C2H6Br5SeTa (#36) (pressurized to 4 GPa) was studied in r2SCAN+D3(BJ), where its lowest optical phonon frequency at Γ (imaginary shown as negative) equals -41.54 1/cm.
HgMg4S2Te3 (#160) was studied in r²SCAN, where its electron effective mass equals 0.16 mₑ.
Within PBEsol, Si5C3 (P-4m2) (at 3 GPa) (remark: doubtful) is found to have an average DOS within approximately ±0.2 eV of the Fermi level of 0.240 states/eV per atom.
Ta4N5 (I4/m) was studied in r²SCAN, where its heat of formation equals -1.3 eV atom⁻¹.
MgCdBe2Te4 (P3m1) was studied in N12, where its elastic tensor component C33 equals 99.25 GPa, its elastic tensor component C44 equals 12.38 GPa, its ν_VRH equals 0.305, its longitudinal sound velocity vl (polycrystalline) equals 3.623 km/s, its polycrystalline transverse sound velocity equals 1.918 km/s and its Debye temperature from elastic constants equals 211.1 K.
Within PET-OMat-S (machine-learned potential), Mg2Cd5O7 (#44) (remark: without LO-TO splitting) is found to have a highest Γ-point phonon frequency of 543 1/cm.
Ag2AsOF5 (Imm2) (-2% biaxial strain in the (001) plane) was studied in r²SCAN, where its calculated Eg equals 1.8 eV.
Within PET-OMat-S (machine-learned potential), SbB3N4 (#38) is found to have a heat of formation of -0.3 eV atom⁻¹.
MgPtAu6 (#139) was studied in r2SCAN+rVV10 (remark: doubtful: it includes the strain energy of another functional's geometry), where its heat of formation equals -0.2 eV atom⁻¹.
Mn3Cu3Se8 (#166) (up-up-down spin configuration) was studied in PBEsol, where its net magnetization equals 0.2 μB/atom.
MgHfNi4 (F-43m) was studied in r²SCAN, where its average DOS within approximately ±0.2 eV of the Fermi level equals 0.669 states/eV per atom, its Hill-averaged shear modulus GH equals 79.44 GPa, its Young's modulus E in the Hill approximation equals 206.6 GPa, its elastic tensor component C11 equals 252.2 GPa, its elastic tensor component C12 equals 132.1 GPa and its elastic tensor component C44 equals 95.79 GPa.
PdRu6Sn4 (#156) was studied in r²SCAN, where its calculated Eg equals 0.0 eV.
SrAu2 (#191) (fixed BaAu2 cell) was studied in r²SCAN, where its bulk modulus B0 equals 37 GPa.
Tl2MnSnTe4 (#121) ((001) biaxial strain, ε = +2%) was studied in GW (G₀W₀@r2SCAN), where its calculated Eg equals 1.2 eV.
Ba2SrI6 (P-62m) (-1.6% uniaxial strain along [11-20]) was studied in HSE06, where its average transverse strain equals 0.623 %.
Within HSE06, Na2AlGaTe4 (Pc) (on the lattice of Cu2AlGaTe4) is found to have a mean nearest-neighbour (NN) spacing of 2.638 Å and a ⟨dNN⟩ (Na site, 4-fold coordination) of 2.962 Å.
strontium hexafluorogermanate (SrGeF6) (#166) was studied in r²SCAN, where its a equals 7.099 Å, its length of lattice vector c equals 6.825 Å, its D_calc equals 4.587 g/cm³ and its mean nearest-neighbour (NN) spacing equals 1.912 Å.
Within RPA@r2SCAN, BaAl2ZrO6 (#155) is found to have a heat of formation of -3.2 eV atom⁻¹.
SrTiO3 (P4mm) was studied in LDA, where its V/N equals 11 Å3/atom. Measurements on SrTiO3 (Pm-3m) find a volume of 11.85 Å³/atom (diffraction).
Within r²SCAN, SiC2N4 (#224) ((111) biaxial strain, ε = +3.6%) is found to have a calculated min. direct gap of 4.672 eV.
Within PBEsol, Zr4Ta2SiC4 (#12) (pressurized to 2 GPa) is found to have an average DOS within approximately ±0.4 eV of the Fermi level of 0.331 states/eV per atom.
Within r²SCAN, a two-dimensional structure of americium(III) oxybromide (AmOBr) (remark: doubtful) is found to have an average DOS within approximately ±0.2 eV of the Fermi level of 0.493 states/eV per atom and a spin polarization P close to the Fermi level of 100 %.
Nb2Ni (#69) was studied in PBEsol, where its average DOS within approximately ±0.2 eV of the Fermi level equals 0.804 states/eV per atom, its mean magnitude of the group velocity on the Fermi surface equals 4.365 10⁵ m/s, its Hill-averaged shear modulus GH equals 68.40 GPa, its Young's modulus E in the Hill approximation equals 184.1 GPa, its ν_VRH equals 0.345 and its longitudinal sound velocity vl (polycrystalline) equals 5.678 km/s.
Within LAK, ordered TiGe0.4Si0.6 (#10) is found to have an average DOS within approximately ±0.2 eV of the Fermi level of 0.472 states/eV per atom.